{"compound": "PbSn(BO₃)₂", "space_group": "P3̄1c, no. 163", "method": "r²SCAN", "formation energy [eV atom⁻¹]": -2.15}
{"compound": "sodium aluminate", "space_group": "P3₁21, no. 152", "method": "r²SCAN", "formation energy [eV atom⁻¹]": -2.75, "measured": "NaAlO2 (Pna21): formation enthalpy -273 kcal/mol, or -2.96 eV/atom (298 K)"}
{"compound": "Hf2TcOs", "space_group": "P4/mmm", "method": "r²SCAN", "formation energy [eV atom⁻¹]": -0.67}
{"compound": "Mn₂Cl₅", "space_group": "C2/c, no. 15", "method": "r²SCAN", "formation energy [eV atom⁻¹]": -1.40}
{"compound": "TiGa₂", "space_group": "Cmmm, no. 65", "method": "r²SCAN", "formation energy [eV atom⁻¹]": -0.48}
{"compound": "pentatitanium trisilicide", "space_group": "I4/mcm, no. 140", "method": "r²SCAN", "formation energy [eV atom⁻¹]": -0.75, "measured": "Ti5Si3 (P63/mcm): formation enthalpy -579.8 kJ/mol (298 K)"}
{"compound": "SrSbO₂Cl", "space_group": "Cmmm, no. 65", "method": "r2SCAN+rVV10", "formation energy [eV atom⁻¹]": -2.31}
{"compound": "Os₂TiGe", "space_group": "Fm3̄m, no. 225", "method": "r²SCAN", "formation energy [eV atom⁻¹]": -0.43}
{"compound": "Mn₂OsVO₆", "space_group": "P1, no. 1", "method": "r2SCAN+U", "formation energy [eV atom⁻¹]": -1.90}
{"compound": "Cu₂TiTe₂", "space_group": "P3̄m1, no. 164", "method": "PBE", "formation energy [eV atom⁻¹]": -0.07}
{"compound": "Ta2Mo3B4", "space_group": "Pmmn", "system": "no spin", "method": "PBE", "formation energy [eV atom⁻¹]": -0.59}
{"compound": "Zr2AgH2", "space_group": "I4/mmm", "method": "rev-vdW-DF2", "formation energy [eV atom⁻¹]": -0.34}
{"compound": "lithium cobalt oxide", "space_group": "Pna2₁, no. 33", "method": "r²SCAN", "formation energy [eV atom⁻¹]": -1.57, "measured": "LiCoO2 (R-3m): formation enthalpy -678.1 kJ/mol (powder, 298 K, high-temperature oxide melt drop solution calorimetry)"}
{"compound": "Li₂NiGeO₄", "space_group": "Imma, no. 74", "method": "r²SCAN", "formation energy [eV atom⁻¹]": -1.86}
{"compound": "NiHfF₆", "space_group": "R3̄, no. 148", "method": "r2SCAN+U", "formation energy [eV atom⁻¹]": -3.41}
{"compound": "ScTaFe₄", "space_group": "P3̄m1, no. 164", "method": "PBE", "formation energy [eV atom⁻¹]": -0.23}
{"compound": "BaMnO₂", "space_group": "C2/c, no. 15", "method": "r2SCAN+U", "formation energy [eV atom⁻¹]": -2.40}
{"compound": "Pt₃Cd", "space_group": "Pm3̄m, no. 221", "method": "r²SCAN", "formation energy [eV atom⁻¹]": -0.24}
{"compound": "KCrBr₃", "space_group": "Pnma, no. 62", "method": "r²SCAN", "formation energy [eV atom⁻¹]": -1.39}
{"compound": "YbBr2", "space_group": "Pnma", "method": "r2SCAN+rVV10", "formation energy [eV atom⁻¹]": -2.13}
{"compound": "NaCuFe₄O₈", "space_group": "R3m, no. 160", "method": "r²SCAN", "formation energy [eV atom⁻¹]": -1.43}
{"compound": "Tl₂PbSb₂O₅", "space_group": "Cm, no. 8", "system": "no spin", "method": "vdW-DF-cx", "formation energy [eV atom⁻¹]": -1.07}
{"compound": "LiLu₂NbO₆", "space_group": "P2₁, no. 4", "method": "HSE06", "formation energy [eV atom⁻¹]": -3.18}
{"compound": "TiO2", "space_group": "Fd-3m", "method": "HSE06", "formation energy [eV atom⁻¹]": -3.15, "measured": "TiO2 (phase not stated): formation enthalpy -944.7 kJ/mol (298 K)"}
{"compound": "Li₄NiTeO₆", "space_group": "C2/m, no. 12", "method": "r²SCAN", "formation energy [eV atom⁻¹]": -1.79}
{"compound": "RbTlGeTe₄", "space_group": "I4̄, no. 82", "method": "r2SCAN+rVV10", "formation energy [eV atom⁻¹]": -0.36}
{"compound": "Cs₂AuSbCl₆", "space_group": "Fm3̄m, no. 225", "method": "r2SCAN+rVV10", "formation energy [eV atom⁻¹]": -1.44}
{"compound": "CsYS2", "space_group": "P63/mmc", "method": "r2SCAN+rVV10", "formation energy [eV atom⁻¹]": -2.18}
{"compound": "Mn₅Cl₆", "space_group": "P3̄1m, no. 162", "method": "r²SCAN", "formation energy [eV atom⁻¹]": -0.92}
{"compound": "rubidium phosphide", "space_group": "P6₃/mmc, no. 194", "method": "PBE", "formation energy [eV atom⁻¹]": -0.15}
{"compound": "IrCuB", "space_group": "Fdd2, no. 43", "method": "PBE", "formation energy [eV atom⁻¹]": -0.18}
{"compound": "scandium tantalate", "space_group": "I4̄m2, no. 119", "method": "HSE06", "formation energy [eV atom⁻¹]": -3.33}